r2SCAN+U predicts that NiNb2O6 in Pbcn has a highest phonon frequency of 882 cm-1, a mean phonon frequency of 380 cm-1, a Debye temperature of the mean phonon frequency of 729 K, a widest phonon gap of 0 cm-1, a zero point energy of 70.6 meV/atom and an isochoric specific heat at 298 K of 0.493 J/(g K).

r2SCAN meta-GGA predicts that lithium orthotantalate in #13 has a highest phonon frequency of 830 cm-1, a highest longitudinal phonon frequency at gamma of 830 cm-1, a mean phonon frequency of 378 cm-1, a Debye temperature of the mean phonon frequency of 725 K, a widest phonon gap of 14 cm-1 and a zero point energy of 70.3 meV/atom.

r2SCAN+U predicts that W₂Mn₂LaSr₃O₁₂ in #1 has a highest phonon frequency of 797 cm-1, a mean phonon frequency of 303 cm-1, a Debye temperature of the mean phonon frequency of 582 K, a widest phonon gap of 44 cm-1, a zero point energy of 56.4 meV/atom and an isochoric specific heat at 298 K of 0.379 J/(g K).

r2SCAN meta-GGA gives AuF₄ in #43 a highest phonon frequency of 645 cm-1, a highest longitudinal phonon frequency at gamma of 645 cm-1, a mean phonon frequency of 272 cm-1, a Debye temperature of the mean phonon frequency of 521 K, a widest phonon gap of 139 cm-1 and a zero point energy of 50.5 meV/atom.

r2SCAN+U gives SrFe2(P2O7)2 in P-1 a highest phonon frequency of 1264 cm-1, a highest longitudinal phonon frequency at gamma of 1261 cm-1, a mean phonon frequency of 498 cm-1, a Debye temperature of the mean phonon frequency of 956 K, a widest phonon gap of 167 cm-1 and a zero point energy of 92.7 meV/atom.

r2SCAN meta-GGA predicts that Sn₃Zr₅ in #193 has a highest phonon frequency of 272 cm-1, a mean phonon frequency of 149 cm-1, a Debye temperature of the mean phonon frequency of 287 K, a widest phonon gap of 0 cm-1, a zero point energy of 27.8 meV/atom and an isochoric specific heat at 298 K of 0.234 J/(g K).

r2SCAN meta-GGA predicts that GeV₄Te₄S₄ in #216 (remark: may be too low, without LO-TO splitting) has a highest phonon frequency of 408 cm-1.

r2SCAN+rVV10 gives KSbS2 in C2/c a highest phonon frequency of 346 cm-1, a highest longitudinal phonon frequency at gamma of 346 cm-1, a mean phonon frequency of 162 cm-1, a Debye temperature of the mean phonon frequency of 311 K, a widest phonon gap of 27 cm-1 and a zero point energy of 30.1 meV/atom.

r2SCAN meta-GGA predicts that Mn₃As in #63 has a highest phonon frequency of 270 cm-1, a mean phonon frequency of 161 cm-1, a Debye temperature of the mean phonon frequency of 309 K, a widest phonon gap of 0 cm-1, a zero point energy of 29.9 meV/atom and an isochoric specific heat at 298 K of 0.394 J/(g K).

r2SCAN meta-GGA gives poitevinite (CuSO₄·H₂O) a highest phonon frequency of 3496 cm-1, a highest longitudinal phonon frequency at gamma of 3496 cm-1, a mean phonon frequency of 754 cm-1, a Debye temperature of the mean phonon frequency of 1446 K, a widest phonon gap of 1651 cm-1 and a zero point energy of 140.2 meV/atom.

r2SCAN+U gives PdCoBa₂O₆ in #12 (remark: has imaginary modes; may be too low, without LO-TO splitting) a highest phonon frequency of 666 cm-1.

r2SCAN meta-GGA predicts that Rh in Fm-3m has a highest phonon frequency of 242 cm-1, a mean phonon frequency of 172 cm-1, a Debye temperature of the mean phonon frequency of 330 K, a widest phonon gap of 0 cm-1, a zero point energy of 32.0 meV/atom and an isochoric specific heat at 298 K of 0.228 J/(g K). As measured, it has a Debye temperature of 480 K (fcc).

r2SCAN+rVV10 gives AlCdSbS in #160 a highest phonon frequency of 447 cm-1, a highest longitudinal phonon frequency at gamma of 447 cm-1, a mean phonon frequency of 189 cm-1, a Debye temperature of the mean phonon frequency of 363 K, a widest phonon gap of 69 cm-1 and a zero point energy of 35.2 meV/atom.

r2SCAN meta-GGA predicts that CrP2O8 in C2/c (remark: may be too low, without LO-TO splitting) has a highest phonon frequency of 1166 cm-1.

r2SCAN meta-GGA gives GaTiSbO6 in P42nm a highest phonon frequency of 805 cm-1, a mean phonon frequency of 400 cm-1, a Debye temperature of the mean phonon frequency of 767 K, a widest phonon gap of 0 cm-1, a zero point energy of 74.3 meV/atom and an isochoric specific heat at 298 K of 0.486 J/(g K).

r2SCAN meta-GGA gives copper chromium disulfide in #160 a highest phonon frequency of 413 cm-1, a mean phonon frequency of 222 cm-1, a Debye temperature of the mean phonon frequency of 425 K, a widest phonon gap of 37 cm-1, a zero point energy of 41.2 meV/atom and an isochoric specific heat at 298 K of 0.498 J/(g K). As measured, CuCrS2 (R3m) has a Debye temperature of 261 K (polycrystal, from elastic constants, from pulse-echo speeds of sound at room temperature).